Within scattering in proportion to the density of states in r²SCAN with spin-orbit coupling, LiPmCu2As2 (P-3m1) is found to have a Seebeck coefficient S at 300 K and zero doping for a scattering rate proportional to the density of states of -5 μV K⁻¹, a thermoelectric power for 10²⁰ electrons/cm³ at 300 K assuming a relaxation time inversely proportional to the density of states of -4 μV K⁻¹ and a Seebeck coefficient α at 300 K for 10²⁰ cm⁻³ hole doping with relaxation time τ ∝ 1/DOS of -5 μV K⁻¹.
D019 ZrNi3 (P63/mmc) was studied in DFT-r2SCAN, where its electrical resistivity due to phonon scattering at 300 K in the direction of highest conductivity, calculated with r²SCAN equals 16.06 μΩ-cm, its resistivity ratio of the least conductive to the most conductive direction at the r2SCAN level equals 1.64, its r2SCAN electron-phonon resistivity at 77 K in the Ziman approximation equals 2.74 μΩ-cm, its phonon-limited (1/ρ)(dρ/dT) at T = 300 K from r2SCAN equals 0.375 % per K, its Drude mean free time of electrons at 300 K from the r2SCAN functional equals 39.2 fs and its Drude plasma frequency calculated with r2SCAN equals 2.40 eV.
Zr3Tc2OsSn3 (P-62m) was studied in DFT-r2SCAN, where its E_f equals -0.35 eV atom⁻¹.
SnWO4 (P213) was studied in r²SCAN with independent particles and HSE06's gap, at 589 nm, where its birefringence Δn at 589 nm for a photon energy below the direct gap equals 0.000 and its index of refraction at λ = 589 nm (if hν is below the direct bandgap) equals 2.12.
Sr2Fe2F10·H2O (Cmce) was studied in r²SCAN+U, where its largest atomic magnetic moment equals 4.08 μ_B, its Js equals 0.00 T and its energy advantage of parallel spin alignment over the best alternative arrangement equals -21 meV per magnetic atom.
Within DFT-r2SCAN, Na3Sn (Immm) is found to have a net spin moment of 0.00 μ_B/atom.
Ba(BH4)Br (R3m) was studied in r²SCAN+rVV10, where its mass per unit volume equals 3.57 g/cm³, its formation energy with respect to competing phases equals 3 meV atom⁻¹ and its cohesive energy per atom equals 3.68 eV atom⁻¹.
LiCaBS3 (P-62c) was studied in r²SCAN+rVV10, where its volume equals 21.6 Å³/atom.
Within DFT-r2SCAN, BaZn2Sn2 (P4/nmm) is found to have a volume of 25.6 Å³/atom. In experiments on it, the volume is 24.92 Å³/atom (diffraction).
Na2MoO3(TeO3) (R3) was studied in DFT-r2SCAN, where its volume equals 13.8 Å³/atom.
Within DFT-r2SCAN, LaW3O9 (P-3m1) is found to have a volume of 13.4 Å³/atom.
Within DFT-r2SCAN, Cd2Pt3O8 (P6_3mc) is found to have a volume of 12.9 Å³/atom.
HgCd(SCN)4 (I222) was studied in DFT-r2SCAN, where its mass per unit volume equals 2.90 g/cm³ and its cohesive energy per atom equals 4.31 eV atom⁻¹. In the lab, HgCd(SCN)4 (tetragonal, I-4) shows a density of 3.254 g/cm³ (X-ray density).
rhombohedral pyrochlore La3Zn2Sb3O14 was studied in DFT-r2SCAN, where its average electron effective mass equals 0.39 m0.
cubic perovskite SrPdH3 was studied in DFT-r2SCAN, where its mass per unit volume equals 5.85 g/cm³, its formation energy with respect to competing phases equals -64 meV atom⁻¹, its cohesive energy per atom equals 3.16 eV atom⁻¹ and its Fermi-level density of states equals 0.13 per eV per atom.
CsYO2 (R-3m) (carriers: electrons) was studied in PBEsol, with HSE06's band energies, where its percentage of n-type resistivity due to acoustic-phonon scattering, rounded to the nearest 5% equals 0.0 % and its m*_DOS (electrons, HSE06 bands) equals 1.18 m0.